DFT results

HfSnO4 in I41md by DFT-HSE06 → computed band-gap energy 4.06 eV
orthorhombic CsClF₂ in Pnnm by DFT-HSE06 → computed band-gap energy 5.74 eV
monoclinic La₃Mg₂Ga₄ in C2/m by DFT-r2SCAN → computed band-gap energy 0.00 eV
orthorhombic PdCu₂Ag in Cmmm by DFT-r2SCAN → computed band-gap energy 0.00 eV
triclinic Cs₂Pu₃O₈(TeO₃)₂ in P-1 by DFT-HSE06 → computed band-gap energy 2.80 eV
rhombohedral MgNiO₂ in R-3m by DFT-HSE06 → computed band-gap energy 5.13 eV
monoclinic Li₄PbFeO₆ in C2 by DFT-HSE06 → computed band-gap energy 1.70 eV
monoclinic K₂BaPuBr₈ in P2/m by r2SCAN+U → computed band-gap energy 0.43 eV
tetragonal CeBiOS₂ in P4/nmm by DFT-HSE06 → computed band-gap energy 0.00 eV
monoclinic Y₃NpPu₂N₆ in C2/m by DFT-HSE06 → computed band-gap energy 0.00 eV
triclinic Ba₂Zn₇F₁₈ in P-1 by DFT-HSE06 → computed band-gap energy 6.74 eV
orthorhombic Na₂FeTcF₈ in Cmmm by r2SCAN+U → computed band-gap energy 1.57 eV
Na2BaTa2O7 in I4/mmm by DFT-r2SCAN → computed band-gap energy 2.55 eV
cubic Bi₁₂SnO₂₀ in I23 by DFT-HSE06 → computed band-gap energy 3.51 eV [experiment: band gap = 2.86 eV (powder, 295 K, diffuse reflectance)]
Ba2LaNbO6 in R-3 by DFT-HSE06 → computed band-gap energy 4.68 eV
orthorhombic TlCuZrSe₃ in Cmcm by DFT-HSE06 → computed band-gap energy 1.05 eV